Calculated properties

Experiment gives Bi2MoO6 (Pca21) a volume of 13.62 Å³/atom (diffraction).
Task: estimate the DFT (r2SCAN) result for Bi2MoO6 [P42/mnm, No. 136].
Answer: V/N 14 Å³/atom

Task: estimate the r2SCAN+U+rVV10 result for KMnBr2Cl [P4/mmm, No. 123].
Answer: V/N 28 Å³/atom

Task: estimate the r2SCAN+rVV10 result for Sn4GeTe4Se [R3m, No. 160].
Answer: V/N 30 Å³/atom

Task: estimate the DFT (r2SCAN) result for SrMnIrP2 [I-4m2, No. 119].
Answer: V/N 19 Å³/atom

Task: estimate the DFT (r2SCAN) result for ScHf2Pt3 [Pmmn].
Answer: V/N 19 Å³/atom

Task: estimate the r2SCAN+rVV10 result for Y4BiSb2Se [P2/m, No. 10].
Answer: V/N 29 Å³/atom

Q: What does r2SCAN+rVV10 give for TlHg3Cl7 [C2/m]?
A: The V/N is 27 Å³/atom.

Q: What does r2SCAN+U give for CuNi2IrO6 [P1, No. 1]?
A: The V/N is 10 Å³/atom.

Task: estimate the DFT (r2SCAN) result for Ca3NiCu2 [Pnma, No. 62].
Answer: V/N 23 Å³/atom

Q: What does r2SCAN+U+rVV10 give for Fr2MoOCl5 [I4mm, No. 107]?
A: The V/N is 30 Å³/atom.

Task: estimate the DFT (r2SCAN) result for Sr2Ni5Sn4 [C2/m, No. 12].
Answer: V/N 21 Å³/atom

Q: What does r2SCAN+rVV10 give for SrIr [P63/mmc, No. 194]?
A: The V/N is 33 Å³/atom.

Task: estimate the DFT (r2SCAN) result for Ti4MnGa3 [Pmm2].
Answer: V/N 16 Å³/atom

When Au7P10I (P-62m) is measured, the volume is 20.36 Å³/atom (diffraction).
Q: What does DFT (r2SCAN) give for Au7P10I [P-62m]?
A: The V/N is 21 Å³/atom.

Task: estimate the DFT (r2SCAN) result for Ca5RhPd2 [Pbam, No. 55].
Answer: V/N 26 Å³/atom

Q: What does DFT (r2SCAN) give for Sr2RhPt3As4 [P-4m2, No. 115]?
A: The V/N is 20 Å³/atom.

Q: What does DFT (r2SCAN) give for TaNb2In [P4/mmm, No. 123]?
A: The V/N is 19 Å³/atom.

Q: What does r2SCAN+rVV10 give for RbAgAl2Cl8 [P-3, No. 147]?
A: The V/N is 26 Å³/atom.

Q: What does DFT (r2SCAN) give for RbPb2Ta3O10 [P4/mmm]?
A: The V/N is 15 Å³/atom.

Task: estimate the DFT (r2SCAN) result for Cs2RbScF6 [I4/m].
Answer: V/N 21 Å³/atom

Task: estimate the DFT (r2SCAN) result for Mg7Al10 [R-3m, No. 166].
Answer: V/N 20 Å³/atom

Task: estimate the r2SCAN+U result for AcCrO3 [Pm-3m].
Answer: V/N 12 Å³/atom

Q: What does DFT (r2SCAN) give for Pd12Cu6Te [R-3, No. 148]?
A: The V/N is 14 Å³/atom.

Q: What does DFT (r2SCAN) give for Ca3Pd12Bi [P4/mmm, No. 123]?
A: The V/N is 17 Å³/atom.